{"compound": "LaNi2S4", "space_group": "I41/a", "system": "magnetic ordering: ferromagnetic", "method": "PBE0", "largest spin moment on one atom [μB]": 0.559}
{"compound": "Mn5Fe", "space_group": "Cm", "system": "-1.6% isotropic strain within the (100) plane", "method": "MEAM (force field)", "energy relative to the unstrained cell [meV/atom]": 3.105, "mean in-plane stress, positive in tension [GPa]": -2.619}
{"compound": "SrLiAs", "space_group": "P63/mmc", "method": "vdW-DF-C09", "bulk modulus [GPa]": 44}
{"compound": "ordered Cd0.5Hg0.5Se0.25Te0.75", "space_group": "P3m1", "method": "PBE0-1/3", "calculated band gap [eV]": 1.09}
{"compound": "LaNi4Al3", "space_group": "R-3m", "method": "OFR2", "remark": "doubtful: it includes the strain energy of another functional's geometry", "formation energy [eV per atom]": -0.56}
{"compound": "Zn6TiO8", "space_group": "Fm-3m", "method": "r2SCAN", "hole mass (harmonic mean over directions) [m_e]": 0.877}
{"compound": "Sc2TiNbGe2", "space_group": "P-4m2", "system": "-3% biaxial strain in the (001) plane", "method": "OFR2", "density of states within about 0.2 eV of the Fermi level [states/eV per atom]": 0.899}
{"compound": "CoRu5Sn6", "space_group": "C2/m", "method": "HSE06", "volume [Å³ per atom]": 19.3}
{"compound": "Y2MnZrS6", "space_group": "R3", "system": "-0.8% isotropic strain within the (10-10) plane", "method": "PBEsol+DMFT", "calculated band gap [eV]": 1.87}
{"compound": "C10H12N2", "space_group": "P21/c", "system": "pressure: 1 GPa", "method": "PET-OMat-S+D3(BJ) (machine-learned potential)", "volume [Å³ per atom]": 8.4, "experiment": "C10H12N2 (P21/c) at ambient pressure: volume = 9.28 Å³/atom (298 K, diffraction)"}
{"compound": "ordered CuTlSi0.5Ge0.5Se4", "space_group": "C2", "method": "PBEsol", "mean electron effective mass [electron masses]": 0.07}
{"compound": "SnV2S6", "space_group": "C2/m", "system": "magnetic ordering: ferromagnetic", "method": "rev-vdW-DF2", "formation energy [eV per atom]": -0.79}
{"compound": "GeIrSi", "space_group": "Pnma", "method": "PBEsol", "volume [Å³ per atom]": 15.3}
{"compound": "Mg3Zn3Se4Te2", "space_group": "P3m1", "method": "PBEsol", "mean electron effective mass [electron masses]": 0.12}
{"compound": "BaPt2P", "space_group": "I41/amd", "method": "r2SCAN", "calculated band gap [eV]": 0.00}
{"compound": "MgGeTe2", "space_group": "P4/mmm", "method": "HSE06", "calculated band gap [eV]": 0.00}